Calculated properties

We ran PBE on HfSi<sub>2</sub>Zr [P2<sub>1</sub>/m] ((001) in-plane biaxial strain of -0.5%) and found that its density of states within about 0.2 eV of the Fermi level is 0.244 states/eV per atom, its energy relative to the unstrained cell is 0.833 meV/atom and its mean in-plane stress, positive in tension is -1.392 GPa.
In experiments on unstrained FeS2 (Pnnm), the highest zone-centre phonon is 455 cm⁻¹ (Raman scattering). We ran PET-MAD-S 1.6+D3(BJ) (machine-learned potential) on marcasite iron disulfide ([001] axis strained uniaxially by -0.8%) (remark: without LO-TO splitting) and found that its highest zone-center phonon frequency is 457 cm⁻¹.
We ran PBEsol+D3 on orthorhombic lithium indium diselenide and found that its hole mass (harmonic mean over directions) is 0.587 m_e.
We ran r2SCAN on Sn2ZnO3 [C2/m] and found that its lattice constant a is 9.505 Å, its lattice constant b is 5.385 Å, its lattice constant c is 8.215 Å, its density is 5.982 g/cm³, its mean distance to the nearest neighbour is 2.107 Å and its β of the conventional cell is 112.1 °.
We ran PBE on BaO<sub>6</sub>PbSn<sub>2</sub> [Amm2] (remark: doubtful) and found that its calculated smallest direct gap is 1.451 eV.
When SeTe<sub>7</sub>W<sub>4</sub> [Pm] is calculated with rVV10, the formation energy is -0.02 eV per atom.
When AlCu<sub>2</sub>InS<sub>4</sub> [I-4] is calculated with PBEsol, the calculated band gap is 0.77 eV.
We ran PBEsol on Ru3Ir [Imm2] (+1.6% biaxial strain in the (100) plane) and found that its longest distance from Ru to its first shell of neighbours is 2.728 Å and its strain normal to the (100) plane is -0.921 %.